crystal  space group  case  method  remark  result  experiment
Heusler NbRu2Al  -  -  optB88-vdW  -  lowest q = 0 optical phonon frequency ν_opt (minus sign if imaginary) 190.0 cm⁻¹  -
TaV2C2  R-3m  -  DFT-HSE06  -  density of states within about 0.2 eV of the Fermi energy 0.370 states/eV per atom  -
fluorite-type CoSi2  -  -1% biaxial strain in the (001) plane  DFT-PBEsol  -  phonon-limited in-plane resistivity ρab at 300 K 9.120 μΩ cm; e-ph resistivity at 300 K (I ∥ c) 8.679 μΩ cm; λep 0.379; conduction-electron mean free path at 300 K 10.93 nm  unstrained CoSi2 (Fm-3m): resistivity = 17.25 μΩ cm, resistivity = 24 μΩ cm
MnCo2Al  Fm-3m  -  DFT (LDA)  -  magnetic moment per atom 1.00 μ_B/atom  saturation moment per atom = 1.002 μB (polycrystal, 4.2 K, magnetisation at 70 kOe)
In2Ge2ScGaS6  C2  -  DFT-HSE06  -  calculated lowest direct band-gap energy E_dir 1.410 eV; mh* (harmonic average over directions) 0.464 m_e  -
Ti3AuAl2  P4/mmm  on the lattice of Ti3CuAl2  DFT-PBEsol  -  calculated band gap 0.00 eV  -
LiZrPdGa  F-43m  -  DFT-r2SCAN  -  mh* (harmonic average over directions) 0.639 m_e  -
KAuI2  P6_3/mmc  -  AM05  -  average volume per atom 57.8 A^3/atom  -
CdHg5Te6  P3m1  +1.6% uniaxial strain along [0001]  DFT (LDA)  -  average volume per atom 34.1 A^3/atom  -
hexagonal WN  P-6m2  +5.4% shear strain between [1-100] and [11-20]  DFT-r2SCAN  -  mean NN distance 2.173 Å; minimum first-shell coordination distance d_min of W 2.173 Å; maximum distance from W to its first-shell neighbors 2.211 Å  -
SrCa3O8  P2  -  DFT-PBEsol  -  mh* (harmonic average over directions) 1.416 m_e; G_Hill 42.07 GPa; VRH-averaged elastic modulus E 109.2 GPa; highest Γ-point phonon frequency of the simulation cell 886.0 cm⁻¹; energy of mixing ΔE_mix (reference states: SrO2 and CaO2, both in space group C2/c) 11.14 meV/atom; Poisson's ratio (Hill) 0.298  -
MgCdHgSe3  Imm2  -  PET-MAD-S 1.6 (machine-learned potential)  -  K0 47 GPa  -
NbTiSi4  C2/m  -  PET-OMAD-S (machine-learned potential)  -  average volume per atom 14.1 A^3/atom  -
LiHg2BSe4  I-4  -1.5% biaxial strain in the (001) plane  WC  -  energy relative to the unstrained structure 2.305 meV/atom; direction-averaged in-plane stress σip (positive for tension) -1.031 GPa  -
Mg2Zn3CdSe4Te2  Cm  -  r2SCAN+rVV10  -  formation enthalpy -0.83 eV per atom  -
InGaPSb  P3m1  -1% biaxial strain in the (0001) plane  DFT-r2SCAN  without LO-TO splitting  maximum zone-center phonon frequency (no LO-TO splitting) 312 cm⁻¹  -
Mn6GaSn2Si3  Cmmm  at 4 GPa  DFT-PBEsol  -  calculated band gap 0.00 eV  -
MgZn2O3  P3m1  -  DFT-PBEsol  without LO-TO splitting  maximum zone-center phonon frequency (no LO-TO splitting) 583 cm⁻¹  -
HfCoNiIn  I-4m2  -  PBEsol+DMFT  -  highest long-lived on-site d-electron moment in the paramagnetic (PM) phase 0.634 Bohr magnetons; largest instantaneous d-shell magnetic moment 1.503 Bohr magnetons; quasi-particle mass in units of the bare band mass 1.873  -
CsISO2  Cm  -  DFT-PBEsol  -  low-frequency dielectric constant 6.9  -
Zr6NiGa2  P-62m  at 4 GPa  DFT-r2SCAN  -  lowest q = 0 optical phonon frequency ν_opt (minus sign if imaginary) 110.3 cm⁻¹  -
WCu2Ni  I4/mmm  -  SevenNet-0 (machine-learned potential)  -  stiffness matrix element C44 88.64 GPa; Poisson's ratio (Hill) 0.374; polycrystalline longitudinal sound velocity 4.866 km/s; vt (polycrystal) 2.183 km/s; θD from the mean sound velocity 315.4 K  -
InGaSSe2  Cc  -1.5% biaxial strain in the (010) plane  HISS  -  calculated lowest direct band-gap energy E_dir 2.533 eV  -
Pd5Zn  Cmmm  -  DFT-HSE06  -  density of states within about 0.2 eV of the Fermi energy 0.613 states/eV per atom  -